MnP-type NiSi (#62)
functional: BEEF-vdW
volume: 12.3 Å³ per atom
measured: volume 12.15 Å³/atom (diffraction)